- trigonal Al2CuRh3 (P-3m1, trigonal): DFT (r2SCAN) total magnetic moment per atom 0.00 μB per atom
- tetragonal Be2GeSiP4 (I-4, tetragonal): DFT (r2SCAN) BTE-calculated LTC along the a axis at 300 K using r2SCAN 77.70 W m⁻¹ K⁻¹, b-axis κl at T = 300 K obtained by solving the BTE with the r²SCAN functional 77.70 W m⁻¹ K⁻¹, lattice thermal conductivity along the c axis at 300 K (BTE, r2SCAN) 72.40 W m⁻¹ K⁻¹, phonon mean-free-path at a normalised accumulated thermal conductivity of 0.5 at 300 K (Peierls–Boltzmann equation, r²SCAN) 614.0 nm, lattice contribution to the thermal conductivity at 300 K (directional average, single isotope per element, r2SCAN + BTE) 85.16 W m⁻¹ K⁻¹, four-phonon scattering fraction for heat-carrying modes at 300 K from the Boltzmann transport equation with r2SCAN 4.3 %
- NiAs-type titanium arsenide (P63/mmc, hexagonal): DFT (r2SCAN) electron–phonon coupling constant times mean square phonon energy (r2SCAN, including any spin–orbit correction) 200 meV², r2SCAN logarithmically averaged phonon energy ħω_log, with the spin-orbit coupling correction if any 21.5 meV
- cubic HgY (Pm-3m, cubic): Eliashberg theory (on r2SCAN's linear response, with PBEsol's spin-orbit correction) electron–phonon coupling constant times mean square phonon energy (r2SCAN, including any spin–orbit correction) 49 meV², r2SCAN logarithmically averaged phonon energy ħω_log, with the spin-orbit coupling correction if any 7.1 meV
- monoclinic VNbO4 (C2/m, monoclinic): r2SCAN+U bulk elastic modulus 162 GPa
- Ti2PtGa (I4/mmm), (101) surface: DFT (r2SCAN) surface energy σ 1.85 J m-2
- ZrBi (Cmcm): r2SCAN+D4 ρ 9.90 g/cc, formation energy with respect to competing phases -52 meV atom⁻¹, total DOS at the Fermi energy 0.62 per eV per atom
- tetragonal SnMg2SiN4 (I-42m, tetragonal): Boltzmann equation in r2SCAN ratio of coherence conductivity κc to total lattice thermal conductivity κL at 300 K (BTE with the r2SCAN functional) 0.31 %, κL anisotropy (max/min) at 300 K from the r²SCAN phonon BTE 1.27, lowest principal lattice thermal conductivity at 300 K from the phonon Boltzmann equation with r2SCAN force constants 41.86 W m⁻¹ K⁻¹, average relative linewidth ⟨Γ/ω⟩ at 300 K from the r2SCAN phonon Boltzmann equation 0.35 %, directionally averaged lattice contribution to the thermal conductivity at 300 K (DFT, r2SCAN) 49.3 W m⁻¹ K⁻¹
- orthorhombic indium monosulfide: time-dependent r2SCAN TDDFT principal electron energy-loss peak position 15.4 eV
- (11-23) rhombohedral Ga4CdSb4S surface (R3m, rhombohedral): r2SCAN+rVV10 surface energy σ 0.76 J m-2
- wakefieldite (yttrium orthovanadate): Boltzmann equation in r2SCAN ratio of coherence conductivity κc to total lattice thermal conductivity κL at 300 K (BTE with the r2SCAN functional) 4.95 %, κL anisotropy (max/min) at 300 K from the r²SCAN phonon BTE 1.42, lowest principal lattice thermal conductivity at 300 K from the phonon Boltzmann equation with r2SCAN force constants 8.09 W m⁻¹ K⁻¹, average relative linewidth ⟨Γ/ω⟩ at 300 K from the r2SCAN phonon Boltzmann equation 1.89 %, r2SCAN BTE lattice thermal conductivity at 300 K, averaged over x, y and z 9.23 W m⁻¹ K⁻¹; vs experiment: thermal conductivity 12.1 W/(m K) (along c, 295 K, quasi-one-dimensional flash method)
- AgBC4N4 (P-43m): at 0 K, r2SCAN largest clamped electro-optic coefficient 0.41 pm/V, maximum clamped n³r/ε (ε along the applied field) 0.50 pm/V, clamped Pockels figure of merit n³r maximised over direction 1.57 pm/V
- rock-salt barium telluride (Fm-3m, cubic): AMSET without the carriers' screening of phonons (r2SCAN's bands fitted to HSE06's, with spin-orbit coupling) μp at 900 K from AMSET 5 cm² V⁻¹ s⁻¹, maximum p-type power factor at 900 K from AMSET 7.0 μW/(cm K²), p-type Seebeck coefficient S (10¹⁹ cm⁻³, 900 K, AMSET) 444 μV K⁻¹, dimensionless figure of merit at 900 K, optimized over hole concentration, for an assumed phonon thermal conductivity 0.43, AMSET hole mobility along the second-best axis at 900 K 5 cm² V⁻¹ s⁻¹, polar optical phonon scattering rate of holes in the pure crystal at 900 K 497.2 per ps
- trigonal Zn7MgO8 (P3m1, trigonal): strained cells' stresses (r2SCAN) longitudinal elastic modulus (AMSET input) 204 GPa
- tetragonal Ni2SrSb2 (I4/mmm, tetragonal): DFT (r2SCAN) heat of formation -0.56 eV atom⁻¹
- trigonal Co3MnGe2 (P-3m1, trigonal): DFT (r2SCAN) energy gain of noncollinear order over the lowest collinear state 0.0 meV per magnetic atom, frozen-geometry noncollinear (NCL) energy gain 0.0 meV per magnetic atom, stabilisation energy of non-coplanar magnetic order with respect to the lowest-energy planar or collinear order 0.0 meV per magnetic atom, energy gain ΔE of the lowest spin order identified, collinear or noncollinear, vs. the candidate's own order 0.0 meV per magnetic atom, net magnetic moment per magnetic atom with unconstrained spin directions 1.52 μB, magnetization allowing for noncollinear spins 1.01 T